Simulation summary

Formula & Space group & Case & Theory & Remark & Result & experiment \\
\hline
rhombohedral In$_{2}$Ga$_{2}$AsP$_{3}$ & R3m & at 1 GPa & GGA-PBEsol & - & volume 23.2 Å³ per atom & - \\
orthorhombic GeSi$_{7}$ & Pmm2 & uniaxial [001] strain of +3% & M06-2X & - & calculated band gap 2.89 eV & - \\
triclinic Pb$_{4}$CdHgS$_{4}$Se$_{2}$ & P1 & - & r²SCAN & - & volume 27.3 Å³ per atom & - \\
tetragonal FrNaSe & P4/nmm & - & r²SCAN & - & volume 34.9 Å³ per atom & - \\
monoclinic RbGaCl$_{3}$ & C2/m & - & r²SCAN & - & mean distance from Cl to its nearest neighbour 2.240 Å & - \\
SrCo2Ge2 & I4/mmm & - & GGA-PBEsol & - & resistivity times mean free path, ρλ (along c) 16.23 10⁻¹⁶ Ω m² & - \\
tetragonal Al$_{2}$CO & P-4m2 & +3% equibiaxial strain in (001) & MACE-MPA-0 (machine-learned potential) & - & energy relative to the unstrained cell 17.87 meV/atom; mean in-plane stress, positive in tension 8.036 GPa & - \\
monoclinic Fr$_{2}$Li$_{3}$I$_{2}$Br$_{3}$ & C2/m & - & r²SCAN & without LO-TO splitting & highest zone-center phonon 336 cm⁻¹ & - \\
orthorhombic GeO$_{2}$ & Ibam & at 6 GPa & PET-MAD-S 1.6+D3(BJ) (machine-learned potential) & without LO-TO splitting & highest zone-center phonon 829 cm⁻¹ & GeO2 (rutile, P42/mnm) at ambient pressure: highest zone-centre phonon = 870 cm⁻¹ (single crystal, nonpolarized backscattering Raman) \\
orthorhombic TiTaCo$_{2}$Si$_{2}$ & Amm2 & - & GGA-PBEsol & - & density of states within about 0.2 eV of the Fermi level 0.775 states/eV per atom & - \\
triclinic TaV$_{2}$Ru$_{3}$Co$_{3}$Pt$_{3}$ & P-1 & - & GGA-PBEsol & - & formation energy -0.35 eV per atom & - \\
orthorhombic Na$_{3}$Li$_{2}$I$_{5}$ & Imm2 & - & LDA & doubtful: it includes the strain energy of another functional's geometry & formation energy -1.46 eV per atom & - \\
orthorhombic Sc$_{2}$PtCuAl$_{4}$ & Amm2 & - & GGA-PBEsol & - & phonon-limited resistivity at 300 K 25.4 μΩ cm & - \\
tetragonal Mg$_{3}$BN$_{3}$ & P4/mmm & - & LDA & doubtful: the gap is so narrow that the bands may be inverted & hole mass (harmonic mean over directions) 0.737 m_e & - \\
orthorhombic TaMo$_{5}$ & Cmmm & +1% equibiaxial strain in (001) & GGA-PBEsol & - & volume 15.8 Å³ per atom & - \\
monoclinic OsTlOCl$_{4}$ & C2/m & - & GGA-PBEsol & - & density of states within about 0.2 eV of the Fermi level 0.458 states/eV per atom & - \\
SrSnF6 & Fm-3m & - & GGA-PBEsol & - & electron effective mass 0.72 electron masses & - \\
orthorhombic RbLiF$_{2}$ & Cmcm & - & HSE & - & formation energy -2.88 eV per atom & - \\
tetragonal NaMgAsO$_{4}$ & I-4 & at 10 GPa & r²SCAN & - & change in volume -15.96 % & - \\
tetragonal HfAgZn & P4/nmm & - & HSE & doubtful: it includes the strain energy of another functional's geometry & formation energy -0.10 eV per atom & - \\
orthorhombic SnGeSSe & Pmmn & at 1.5 GPa & LDA & - & volume 21.7 Å³ per atom & - \\
rhombohedral Zr$_{2}$WTa$_{3}$ & R-3m & - & EAM (force field) & doubtful: it relaxed to a cell whose proportions differ from the given one's by over 8% & lowest optical phonon at the zone centre (negative if imaginary) 42.93 cm⁻¹ & - \\
hexagonal Li$_{3}$Sr$_{3}$P$_{2}$Sb & P-62m & - & SCAN & doubtful: it includes the strain energy of another functional's geometry & formation energy -1.09 eV per atom & - \\
WMo3S8 & P-6m2 & +2.25% shear strain between [1-100] and [0001] & PET-OMAD-S+D3(BJ) (machine-learned potential) & without LO-TO splitting & highest zone-center phonon 470 cm⁻¹ & - \\
monoclinic ScIn$_{2}$AlN$_{4}$ & C2/m & - & PBE0-1/3 & - & calculated smallest direct gap 4.462 eV & - \\
Sc2InN3 & P-3m1 & +1% uniaxial strain along [0001] & r²SCAN & - & mean transverse strain -0.182 % & - \\
RbCdSbBr5Cl & P1 & - & optB88-vdW & doubtful: it includes the strain energy of another functional's geometry & formation energy -1.27 eV per atom & - \\
rhombohedral Li$_{3}$MgZn$_{6}$Al$_{2}$ & R3m & - & r²SCAN & - & volume 16.0 Å³ per atom & - \\
orthorhombic Ga$_{3}$Al$_{2}$AsP$_{4}$ & Imm2 & - & PET-OMat-S (machine-learned potential) & - & shear modulus (Hill average) 46.95 GPa; Young's modulus (Hill average) 116.4 GPa; Poisson's ratio (Hill average) 0.240; Vickers hardness (empirical estimate) 7.089 GPa; longitudinal speed of sound in a polycrystal 6.186 km/s; transverse speed of sound in a polycrystal 3.619 km/s & - \\
tetragonal LuMo$_{5}$ & P4/mmm & at the lattice parameters of LaMo$_{5}$ & r²SCAN & - & lowest optical phonon at the zone centre (negative if imaginary) 50.59 cm⁻¹ & - \\
orthorhombic HfPb$_{2}$GeO$_{8}$ & Immm & - & PET-MAD-S 1.6+D3(BJ) (machine-learned potential) & - & shear modulus (Hill average) 76.18 GPa; Young's modulus (Hill average) 200.8 GPa; Poisson's ratio (Hill average) 0.318; longitudinal speed of sound in a polycrystal 5.671 km/s; transverse speed of sound in a polycrystal 2.932 km/s; elastic Debye temperature 422.3 K & - \\
rhombohedral ScInS$_{2}$ & R-3m & - & MACE-MPA-0 (machine-learned potential) & - & volume 23.0 Å³ per atom & - \\